Calculated properties

At the r2SCAN level, triclinic RbScGeBr₃Cl₃ in P1, #1 shows a volume per atom of 33.8 Å³/atom.
According to HSE06+D3(BJ), rhombohedral HfSe₂ in R3̄m, #166 has a volume per atom of 24.4 Å³/atom.
According to r2SCAN, Mg2CdZnSe3S in Cm has a directionally averaged hole effective mass (harmonic mean) of 0.444 m_e, a Γ-point frequency of the computational cell's topmost phonon branch of 329.7 1/cm and a mixing enthalpy with respect to I4̄2m Mg₂CdZnSe₄ and I4̄2m Mg₂CdZnS₄ of 3.475 meV atom⁻¹.
According to mBEEF, hexagonal CaCo₃SnGe in P6̄m2, #187 (lattice fixed to that of CaRh₃SnGe) has a DOS near E_F (about ±0.2 eV) of 0.614 states/eV per atom and a largest local spin magnetic moment μ_spin of 1.596 Bohr magnetons.
According to r2SCAN, orthorhombic LiHS in Ama2, #40 has a total (electronic + ionic) dielectric constant of 4.9.
According to LDA, Ti4IrAu in P4/mmm (remark: doubtful: the average over energy may be far from the value at the Fermi level itself, and can even change the other way) has a DOS near E_F (about ±0.2 eV) of 0.497 states/eV per atom.
According to vdW-DF-cx, tetragonal Ti₄Al₃ in I4/mmm, #139 (lattice fixed to that of V₄Al₃) has a DOS near E_F (about ±0.2 eV) of 1.302 states/eV per atom.
According to HSE12, A15 Ta₃Au in Pm3̄n, #223 ((001) biaxial strain, ε = +1%) has a volume per atom of 18.0 Å³/atom. Experimentally, unstrained Ta3Au (Pm-3n) has a volume of 17.78 Å³/atom (diffraction).